DFT results

* Cd4AlVO8 (P2/m), at the lattice parameters of Zn4AlVO8: DFT (PBE) calculated VBM–CBM gap 0.7 eV
* GaN (Fm-3m), at the lattice parameters of AlN: HSEsol calculated VBM–CBM gap 2.9 eV [lab value: unstrained GaN (2H, P63mc): band gap 3.4 eV]
* PbVCO (P3m1): rev-vdW-DF2 calculated VBM–CBM gap 0.0 eV
* ilmenite CdSnO3 (R-3): LDA (VWN) calculated VBM–CBM gap 1.0 eV [lab value: band gap 3.07 eV (ilmenite)]
* ScCuS2 (P3m1): PBEsol0 calculated VBM–CBM gap 2.4 eV [lab value: band gap 2.05 eV (powder, diffuse reflection spectroscopy)]
* SnSi2Ge3 (Imm2): DFT (PBEsol) calculated VBM–CBM gap 0.2 eV
* InP (P6_3mc), at the lattice parameters of InAs: PBEsol+D3(BJ) calculated VBM–CBM gap 0.3 eV [lab value: InP (P63mc): band gap 1.42 eV (nanostructure, 300 K, photoluminescence)]
* Au3PS4 (Pmn2_1): AM05+U calculated VBM–CBM gap 0.9 eV
* SnGe2Se3 (P-3m1): DFT-LDA calculated VBM–CBM gap 0.0 eV
* ZrTiGe2 (Pmmn): r2SCAN meta-GGA calculated VBM–CBM gap 0.0 eV
* Ga3PAs2 (P3m1), ordering with P3m1 symmetry, 17% of pairs unlike: HSE06@PBE calculated VBM–CBM gap 1.4 eV
* Pb2HfNbO6 (P4/mmm), under +2.25% shear between [110] and [001]: DFT (PBE) calculated VBM–CBM gap 0.0 eV
* SnSi4 (C2/m): HSE06@PBE calculated VBM–CBM gap 0.8 eV
* In3Ga2N5 (Cm), -0.75% uniaxial strain along [010]: DFT (PBEsol) (remark: doubtful: the gap is so narrow that the bands may be crossed or inverted) calculated VBM–CBM gap 0.1 eV
* Co8SiGe3 (P-6m2), under 7.5 GPa pressure: LAK calculated VBM–CBM gap 0.0 eV
* Sc5Si3 (P6_3/mcm): DFT (PBE) calculated VBM–CBM gap 0.0 eV [lab value: band gap 0 eV (metallic, no gap)]